Calculated properties

LiCa2Zn (P4/mmm) by DFT-r2SCAN => magnetic moment 0.0 Bohr magnetons per atom
Ag2YTe2I (R3m) by DFT-r2SCAN => magnetic moment 0.0 Bohr magnetons per atom
Li4Pt2PbSi (P-4m2) by DFT-r2SCAN => magnetic moment 0.0 Bohr magnetons per atom
LaPtAl (Pnma) by DFT-PBEsol => magnetic moment 0.0 Bohr magnetons per atom
Ca3CrN3H (P63/m) by DFT-PBE => magnetic moment 0.0 Bohr magnetons per atom
KMg2AlSe4 (I-42m) by r2SCAN+rVV10 => magnetic moment 0.0 Bohr magnetons per atom
KNaThF6 (P3) by DFT-r2SCAN => magnetic moment 0.0 Bohr magnetons per atom
alpha-CoV2O6 (C2/m) by DFT-r2SCAN (remark: the magnetic order is undecided) => magnetic moment 0.0 Bohr magnetons per atom; vs lab value: saturation moment per atom = 0.5 μB (powder, in a saturating field, 2 K, SQUID-VSM)